First-principles data

With DFT-PBEsol, we obtain for Sn substituting for Al in AlB2P2As [Imm2] (1 in 5) a substitution energy of 1.97 eV.
With DFT (LDA), we obtain for a sheet of ZnWO4 [C2/c] (1 layer) an ionization potential of 7.88 eV.
With DFT-PBE, we obtain for a neutral Ge vacancy in GeSiO4 [P21212] (24-atom cell, from the pure elements) a defect formation energy of 9.74 eV.
With DFT-PBE, we obtain for the (001) facet of Ta<sub>2</sub>NbC<sub>3</sub> [#139] (13.5 Å slab) a density of states within about 0.2 eV of the Fermi level of 0.306 states/eV per atom.
Calculations on the neutral Sb vacancy (VSb) in In<sub>2</sub>GaAs<sub>2</sub>Sb [#156] (24-atom host supercell) with DFT-r2SCAN yield a density of states within about 0.4 eV of the Fermi level of 0.135 states/eV per atom.
Calculations on the (001) surface of thenardite (Na2SO4) [Fddd] (9.3 Å film) with DFT-PBEsol yield a surface energy of 0.32 J/m².
With optB88-vdW, we obtain for the (100) facet of Ga<sub>2</sub>AlSb<sub>3</sub> [#44] (6.5 Å slab) (remark: doubtful: it includes the strain energy of another functional's geometry) a surface energy of 0.64 J/m².
With DFT-PBEsol, we obtain for a thin film exposing the (100) face of Pt<sub>2</sub>GeSi (about 7 Å thick, orientation given in the ordered crystal's axes, with titanium in place of the outermost germanium) a mean distance to the nearest neighbour of 2.425 Å, a height between the outermost atoms of 5.547 Å and a distance from a replaced site to the nearest atom of the rest of the film of 2.502 Å.
With MACE-MPA-0 (machine-learned potential), we obtain for the (010) surface of PbSnTe2 [C2/m] (4.6 Å film) a surface energy of 0.14 J/m².
Calculations on a thin film exposing the (100) face of K<sub>2</sub>Au<sub>3</sub> (approximately 7 Å thick) with DFT-PBEsol yield a lattice constant a of 5.443 Å, a lattice constant b of 9.980 Å, a mean distance to the nearest neighbour of 2.939 Å and a height between the outermost atoms of 5.471 Å.
Calculations on BiSbSe<sub>2</sub>Te [#10] with HSE06@PBE yield a theoretical band gap of 0.69 eV. In the lab, BiSbSe2Te (tetradymite solid solution, R-3m) shows a band gap of 0.3 eV (77 K, scanning tunneling spectroscopy).
With DFT-PBEsol, we obtain for the (100) facet of CsTlP<sub>2</sub>S<sub>6</sub> [#44] (14.2 Å slab) an ionization potential of 5.68 eV.
Calculations on a neutral Cu vacancy in CuTaO3 [Cmcm] (30-atom cell, from the pure elements) with MACE-MPA-0 (machine-learned potential) yield a defect formation energy of -0.48 eV.
With DFT-r2SCAN, we obtain for SrCaPb<sub>6</sub> [#123] (remark: doubtful) a density of states within about 0.4 eV of the Fermi level of 0.431 states/eV per atom.
With DFT-r2SCAN, we obtain for the neutral K vacancy (VK) in tetragonal KNbO<sub>3</sub> (30-atom host supercell) a mean outward shift of the defect site's first shell of neighbours of 0.029 Å and a largest shift of a host atom of 0.055 Å.
Calculations on the (100) facet of CaBGeP [#129] (8.0 Å slab) with DFT (LDA) (remark: doubtful: it includes the strain energy of another functional's geometry) yield a surface energy of 0.82 J/m².
With PBE0@PBE, we obtain for the (111) facet of cubic diamond (C) (H-passivated thin film, t = 10.3 Å) a theoretical band gap of 4.06 eV. Measurements on bulk C (diamond, Fd-3m) find a band gap of 5.3 eV (0 K).
With DFT-PBEsol, we obtain for Ti<sub>3</sub>MoAl<sub>8</sub> [#44] a density of states within about 0.4 eV of the Fermi level of 0.565 states/eV per atom.
With DFT (LDA), we obtain for the (100) facet of Cd<sub>2</sub>SSe [#31] (4.2 Å slab) a surface energy of 0.40 J/m².
Calculations on the (10-11) facet of A-type Lu<sub>2</sub>O<sub>3</sub> [#164] (8.1 Å slab) with DFT-r2SCAN yield an electron affinity of 1.81 eV. When Lu2O3 (Ia-3) is measured, the electron affinity is 2 eV.
Calculations on Hf<sub>2</sub>CoCuGe<sub>2</sub> [#160] with DFT-PBE (remark: doubtful) yield a hole mass (harmonic mean over directions) of 1.018 m_e.
Calculations on the (001) facet of Ta<sub>2</sub>VC<sub>3</sub> [#71] (18.6 Å slab) with DFT (LDA) yield a work function of 4.41 eV.
With PBEsol+D3(BJ), we obtain for Al4Sb2AsP [P-42m] (remark: doubtful: it includes the strain energy of another functional's geometry) an energy of mixing from Al4Sb3P and Al4As3P in the P-43m structure of 19.83 meV/atom.
Calculations on a 2D slab of WMoSe<sub>4</sub> [#51] (1L) with DFT (LDA) yield an electron affinity of 3.97 eV.